First-principles data

Formula	Space group	System	Functional	Remark	Result	expt.
monoclinic PdNiSi2	P21/m	(001) facet, 17.5 Å thick	LDA	doubtful: the k-mesh, or the interpolation on it, may be too coarse	density of states within about 0.2 eV of the Fermi energy 0.367 states/eV per atom	-
InAl2P2As	P3m1	(11-20) surface, 6.0 Å film	RPBE	doubtful: it includes the strain energy of another functional's geometry	surface formation energy 0.62 J m⁻²	-
K2PdBr4	P4/mmm	-	r2SCAN	-	V/N 34.1 Å³/atom	volume 33.79 Å³/atom (diffraction)
Li3Al2	R-3m	-	r2SCAN+D3(BJ)	doubtful: it includes the strain energy of another functional's geometry	formation energy from the elements -0.20 eV/atom	-